Crystal	Symmetry	Case	Method	Remark	Highest optical phonon frequency at Γ [cm^-1]	experiment
B1 zinc oxide	-	+1% [001] uniaxial strain, lateral dimensions fixed	rigid-ion Morse (force field)	without LO-TO splitting	332	ZnO (P63mc): highest zone-centre phonon 552 cm⁻¹ (the silent B1 mode, at 10 K, by inelastic neutron scattering, on a single crystal)
AgTlTe	Pnma	-	PBEsol	without LO-TO splitting	142	-
tetragonal SnNbSr₂O₆	I4/m	-	PBEsol	without LO-TO splitting	624	-
monoclinic Ta₆C₅	C2/m	biaxially strained by +1% in the (001) plane	SevenNet-l3i5 (machine-learned potential)	without LO-TO splitting	678	-
Cd3IrAu2	P4/mmm	-	PET-OMAD-S (machine-learned potential)	without LO-TO splitting	179	-
orthorhombic dicobalt nitride	Pnnm	+2.4% biaxial (001) strain at constant perpendicular cell length	PBEsol	without LO-TO splitting	582	-
Ba2SnO4	Pbam	on the lattice of Ba2PtO4	PBEsol	without LO-TO splitting	588	-
monoclinic BiMgAg	C2/m	-	r²SCAN	without LO-TO splitting	235	-
cubic Ca₄NaB₃N₆	Im3̄m	-	SG4	without LO-TO splitting	1757	-
trigonal In₄NP₃	P3m1	-	r²SCAN	without LO-TO splitting	510	-
Pb8SSe3Te4	R-3m	-	PBEsol	without LO-TO splitting	150	-
L10 FePt	P4/mmm	+3% uniaxial strain along [100], other dimensions held	r²SCAN	without LO-TO splitting	223	-